First-principles data

Formula	Symmetry	Case	Functional	Remark	Result	measured
PbZnCdMgS4	I-4	-	PET-OMAD-S (machine-learned potential)	-	C44 13.26 GPa; polycrystalline Poisson's ratio ν (Hill average) 0.428; polycrystalline longitudinal sound velocity 3.825 km/s; v_t (polycrystal) 1.355 km/s; Debye temperature Θ_D from the average sound velocity 157.5 K	-
KNa2AsO4	I-42m	-	DFT-PBEsol	-	bulk modulus B 44 GPa	-
ordered Hf0.5Zr0.5C	P-3m1	-	MACE-MPA-0 (machine-learned potential)	-	heat of formation -0.87 eV/atom	-
lead ferrotantalate	P4/mmm	-	r²SCAN+SOC	not the ground state	density of electronic states g(E) within roughly 0.2 eV on either side of the Fermi level 0.105 states/eV per atom; largest magnitude of the atomic orbital moment μ_L 0.025 μB	-
Ag2Pd3	P4/mmm	+2% biaxial strain parallel to (001)	DFT-PBEsol	-	cell volume per atom 15.5 A^3/atom	-
dihafnium sulfide	P63/mmc	-	DFT-HSE06	-	cell volume per atom 19.4 A^3/atom	-
ordered PbS0.625Se0.125Te0.25	P2/m	uniaxial strain ∥ [001]: +1.5%	DFT-HSE06	-	theoretical minimum direct band gap 0.671 eV; E_strained − E_unstrained 0.500 meV per atom; uniaxial stress (+ tensile, − compressive) 0.793 GPa	-
ordered Zr0.5Ti2.5S4	Cmmm	-	DFT-PBEsol	-	density of electronic states g(E) within roughly 0.4 eV on either side of the Fermi level 0.673 states/eV per atom	-
In3Te4	R-3m	uniaxial strain ∥ [1-100]: -1.6%	HSE06+D3(BJ)	-	density of electronic states g(E) within roughly 0.2 eV on either side of the Fermi level 0.187 states/eV per atom	-
wolframite indium orthotantalate	-	-2% biaxial strain parallel to (010)	DFT-r2SCAN	-	strong-absorption edge at α = 10 × 10⁴ cm⁻¹ 4.826 eV; optical reflectivity at a wavelength of 589 nm 13.78 %; real refractive index (589 nm) 2.181; extinction coefficient κ (λ = 589 nm) 0.000; real refractive index (193 nm) 2.300; extinction coefficient κ (λ = 193 nm) 1.386	-
C4H11NO2Te	Pmn21	-	evGW@r²SCAN	-	theoretical minimum direct band gap 6.463 eV	-
C5H12Cl2N2Pd	P212121	3 GPa	DFT-HSE06	-	theoretical minimum direct band gap 3.793 eV	-
AuCd2SnBi	P3m1	-	DFT-HSE06	-	density of electronic states g(E) within roughly 0.2 eV on either side of the Fermi level 0.433 states/eV per atom	-
CGeSi3	C2/m	8 GPa	DFT-PBEsol	-	cell volume per atom 15.2 A^3/atom	-
ordered HgGa0.5Al0.5Cl2	Cm	-	DFT-r2SCAN	-	softest optical mode frequency at q = 0 (negative if unstable) 18.50 cm-1	-
RuBaO4	I41/amd	-	DFT-HSE06	-	theoretical minimum direct band gap 2.571 eV; largest local magnetic moment (spin contribution) 1.117 μB; median optical transition energy 8.115 eV	-
InAu2Sc3	P4/mmm	-	DFT-r2SCAN	-	density of electronic states g(E) within roughly 0.2 eV on either side of the Fermi level 0.658 states/eV per atom; G_H 36.96 GPa; E_VRH 98.26 GPa; C11 132.0 GPa; C12 76.51 GPa; C13 84.10 GPa	-
Pd9MnV2	P4/mmm	-	DFT-r2SCAN	-	theoretical band-gap energy 0.00 eV	-
Mn2Ge	P63/mmc	-	DFT-PBEsol	-	net magnetization 1.40 μB/atom	-
CrZr2HfC4	C2/m	-	DFT-PBEsol	-	net magnetization 0.18 μB/atom	-
PdMg2H4	I4/mmm	-	LDA (VWN)	-	density of electronic states g(E) within roughly 0.2 eV on either side of the Fermi level 0.123 states/eV per atom	-
Al6Zn6LuY2	Fmmm	-	DFT-HSE06	-	bulk modulus B 84 GPa	-
V3Mn2ReCo3Pt3	P-1	-0.75% biaxial strain in the (100) plane	DFT-PBEsol	doubtful	cell volume per atom 12.3 A^3/atom	-
oxygen	Cmme	-	rVV10	-	density 2.224 g/cc; lattice constant a 3.086 angstrom; minimum O–neighbor distance d_min 1.226 angstrom	O2 (solid, Pm-3n): density = 1.359 g/cm³ (54.36 K, solid at melting point)
rutile titanium(IV) oxide	P42/mnm	-	GFN1-xTB (tight binding)	-	cell volume per atom 9.3 A^3/atom	volume = 10.40 Å³/atom (diffraction)
Ni4Co3W	I4/mmm	-	MACE-MPA-0 (machine-learned potential)	-	softest optical mode frequency at q = 0 (negative if unstable) 113.1 cm-1	-
Ru2CuAl4	I4/mmm	-	DFT-r2SCAN	-	density of electronic states g(E) within roughly 0.2 eV on either side of the Fermi level 0.407 states/eV per atom	-
Nb3Ru4C6	R-3m	-	DFT-PBEsol	-	theoretical band-gap energy 0.00 eV	-
TiIrCoAl	F-43m	-	WC	-	density of electronic states g(E) within roughly 0.2 eV on either side of the Fermi level 0.361 states/eV per atom; average Fermi velocity 3.490 10⁵ m/s; spin polarisation in the vicinity of the Fermi level 84.26 %; largest local magnetic moment (spin contribution) 0.958 μB	-
Ag2ZnSiS4	Pc	+3% uniaxial strain along [010], other dimensions held	DFT-HSE06	-	theoretical minimum direct band gap 3.008 eV; hole effective mass (harmonic mean over directions) 0.897 mₑ; E_strained − E_unstrained 5.144 meV per atom; uniaxial stress (+ tensile, − compressive) 2.612 GPa	unstrained Ag2ZnSiS4 (monoclinic, Pc): band gap = 3.28 eV (direct)
CClN	Imm2	-	r²SCAN+D3(BJ)	-	heat of formation 0.31 eV/atom	-
C22H15I2O6P	P1	-	MGGAC	doubtful	hole effective mass (harmonic mean over directions) 2.075 mₑ	-